Calculated properties

Al15Fe7Ti8 (space group Imm2) by DFT (PBE) -> total magnetic moment per atom 0.03 Bohr magnetons per atom
Ba2ZrMnO6 (space group P4/mmm) by hybrid DFT (HSE06) (remark: not the ground state) -> total magnetic moment per atom 0.30 Bohr magnetons per atom
Ni3Pt3Fe2 (space group P4mm) by revTPSS -> total magnetic moment per atom 1.17 Bohr magnetons per atom
FeCoPd2B2 (space group Fmm2) by DFT (PBEsol) -> total magnetic moment per atom 0.56 Bohr magnetons per atom
Ag4NiCr (space group P6222) by DFT (PBE) -> total magnetic moment per atom 0.67 Bohr magnetons per atom
τ-Co21Hf2B6 by DFT (PBE) -> total magnetic moment per atom 0.67 Bohr magnetons per atom
SrEu (space group Cmmm) by PBEsol+U -> total magnetic moment per atom 0.00 Bohr magnetons per atom
A15 vanadium-gallium by DFT (PBE) (remark: doubtful) -> total magnetic moment per atom 0.16 Bohr magnetons per atom
TiHf2VO8 (space group Pmmm) by DFT (LDA) -> total magnetic moment per atom 0.08 Bohr magnetons per atom
CeB6 (space group Pm-3m) by DFT (LDA) -> total magnetic moment per atom 0.19 Bohr magnetons per atom
WCrCN (space group I-4m2), at 4 GPa by DFT (LDA) -> total magnetic moment per atom 0.38 Bohr magnetons per atom
Hf2FeKO6 (space group Amm2) by TPSS -> total magnetic moment per atom 0.50 Bohr magnetons per atom
Fe2PBr (space group R3m) by DFT (PBE) -> total magnetic moment per atom 0.81 Bohr magnetons per atom
face-centered cubic cobalt by r2SCAN+rVV10 -> total magnetic moment per atom 1.82 Bohr magnetons per atom [experimental value: saturation moment per atom 1.7 μB (fcc, bulk phase value)]
Cu2AgCo (space group Pmm2) by DFT (LDA) -> total magnetic moment per atom 0.37 Bohr magnetons per atom
AlVLa2O6 (space group P4/mmm) by DFT (PBEsol) -> total magnetic moment per atom 0.17 Bohr magnetons per atom
Ti2ZrHfSe8 (space group Pmm2) by DFT (PBEsol) -> total magnetic moment per atom 0.08 Bohr magnetons per atom
Co2Ir (space group P-3m1), under uniaxial strain of -2.4% in the [0001] direction by DFT (PBE) (remark: not the ground state) -> total magnetic moment per atom 1.09 Bohr magnetons per atom
CrLaGe3 (space group P63/mmc), -1% biaxial strain parallel to (0001) by DFT (PBEsol) -> total magnetic moment per atom 0.24 Bohr magnetons per atom [experimental value: unstrained CrLaGe3 (hexagonal, P63/mmc): saturation moment per atom 0.25 μB]
MgZnCr2O6 (space group R3) by PBE+U -> total magnetic moment per atom 0.40 Bohr magnetons per atom
NiRbGe3O8 (space group C2) by PBE+U -> total magnetic moment per atom 0.00 Bohr magnetons per atom
Al2Pd2Sm (space group I4/mmm) by DFT (PBEsol) -> total magnetic moment per atom 1.20 Bohr magnetons per atom
CrTi4N5 (space group Immm) by DFT (PBEsol) -> total magnetic moment per atom 0.20 Bohr magnetons per atom
Ru3Co2Ni (space group P4/mmm) by PW91 -> total magnetic moment per atom 0.59 Bohr magnetons per atom